crystal; symmetry; system; method; remark; result; measured
LaYSc2O6; I-42m; (110) plane strained biaxially by +1.5%; PBEsol; -; "total energy per atom referenced to zero strain 5.922 meV per atom; mean in-plane stress σ_∥ (positive = tensile) 5.111 GPa"; -
Mg2Ge2N3Cl3; R3; -; PBEsol; -; V/N 15.1 Å3/atom; -
tetragonal CaTiO3; I4/mcm; -; MACE-MPA-0 (machine-learned potential); -; V/N 11.5 Å3/atom; volume = 11.76 Å³/atom (298 K, diffraction)
HfSnTi2O8; P2; -; r²SCAN; -; calculated electronic band gap 3.50 eV; -
Al2BiSe4; P4/nnc; cell parameters taken from Ga2BiSe4; PBEsol; -; harmonic average of the effective mass of holes over crystal directions 0.713 m₀; -
TiN; -; (001) plane strained biaxially by +1.5%; optB86b-vdW; -; "density of states within about 0.2 eV of the Fermi energy 0.436 states/eV per atom; mean carrier speed at the Fermi energy 6.843 10⁵ m/s; total energy per atom referenced to zero strain 8.451 meV per atom; mean in-plane stress σ_∥ (positive = tensile) 9.592 GPa"; -
Sr2CuO3; Immm; -; PBE; -; E_form -2.09 eV/atom; -
HfMo3N4; P-3m1; -; PBE; doubtful: it includes the strain energy of another functional's geometry; E_form -0.62 eV/atom; -
MgTiO3; Cm; -; r²SCAN; -; calculated electronic band gap 2.96 eV; MgTiO3 (geikielite, R-3): band gap = 3.7 eV
InScGaAlSe6; R3; -; PBEsol; doubtful; electron effective mass m* 0.14 m₀; -
ordered Mg0.4Zn0.6Se0.2Te0.8; R3m; -; vdW-DF-cx; -; harmonic average of the effective mass of holes over crystal directions 0.304 m₀; -
calcium-ferrite-type CaCo2O4; -; ε_[100] = -0.5%, uniaxial; HSE06; -; calculated electronic band gap 3.49 eV; -
Ba2OsAlSe6; Fm-3m; -; PBEsol; -; E_form -0.80 eV/atom; -
WGe2; I4/mmm; +1% biaxial strain parallel to (100), zero out-of-plane strain; PBE; -; frequency of the lowest Γ-point optical mode (negative values denote imaginary frequencies) 157.1 1/cm; -
VSi3C4; P3m1; cell parameters taken from ZrSi3C4; HSE03; -; net magnetic moment μ 0.12 μB/atom; -
ordered Hf0.5Zr0.5Se2; R-3m; -; PBE; -; E_form -1.04 eV/atom; -
TaN; P63/mmc; -; PBE; -; "density of states within about 0.2 eV of the Fermi energy 0.162 states/eV per atom; mean carrier speed at the Fermi energy 4.274 10⁵ m/s"; -
ordered Sn0.25Ge0.25Si0.5O2; P2/m; ε_[010] = +1%, uniaxial; PBE; -; "lattice parameter a 4.421 Å; length of lattice vector b 2.918 Å; c 8.894 Å; mass density 5.435 g/cm^3; mean nearest-neighbour (NN) spacing 1.840 Å; d_min(Sn–first shell) 2.020 Å"; -
HfWN2; P-6; (0001) plane strained biaxially by +1.5%; PET-MAD-S 1.6 (machine-learned potential); -; V/N 11.8 Å3/atom; -
cinnabar-type HgSe; -; cell parameters taken from HgS; PBE+D4; -; electron effective mass m* 1.55 m₀; unstrained HgSe (F-43m): electron mass = 0.03 m_e (density-of-states)
ordered Ba0.5Ca0.5TiO3; P4/mmm; at 12 GPa; r²SCAN; -; electron effective mass m* 0.59 m₀; -
GaPN2O; Cm; (001) plane strained biaxially by +3%; PBEsol; -; "longest P–X distance (X = first-shell neighbor) 1.704 Å; ε_⊥ (normal to the (001) plane) -0.916 %"; -
ordered WS1.75Se0.25; P3m1; -; LDA; -; harmonic average of the effective mass of holes over crystal directions 0.813 m₀; -
LaAgO2; R-3m; ε_[0001] = +2%, uniaxial; PBEsol; -; frequency of the lowest Γ-point optical mode (negative values denote imaginary frequencies) 86.53 1/cm; -
HfTaSi4; Pmma; -; SevenNet-0 (machine-learned potential); without LO-TO splitting; highest-frequency Γ mode without LO–TO splitting 390 1/cm; -
HfV; P-6m2; cell parameters taken from TiV; r²SCAN; -; "density of states within about 0.2 eV of the Fermi energy 1.399 states/eV per atom; mean carrier speed at the Fermi energy 2.824 10⁵ m/s"; -
beta-NaFeO2-type ZnGeN2; -; (001) plane strained biaxially by -3%; PBEsol; doubtful; total energy per atom referenced to zero strain 28.05 meV per atom; -
Mn2FePtNi4; Pmm2; -; PET-OMat-S (machine-learned potential); -; E_form -0.14 eV/atom; -
NaCl-type LiH; -; +1.6% [111] uniaxial strain, lateral dimensions fixed; PBEsol+D3(BJ); -; ε_s 13.1; unstrained LiH (Fm-3m): static permittivity = 12.9 (table mostly at 300 K)
vacancy-ordered double perovskite Rb2HfCl6; Fm-3m; on the lattice of Rb2TiCl6; PBEsol; -; calculated electronic band gap 3.88 eV; -
TiCo2Al; P4/mmm; (110) plane strained biaxially by +3%; EAM (force field); -; V/N 13.9 Å3/atom; -
La2AuZn; P4/mmm; -; BLYP; -; E_form -0.59 eV/atom; -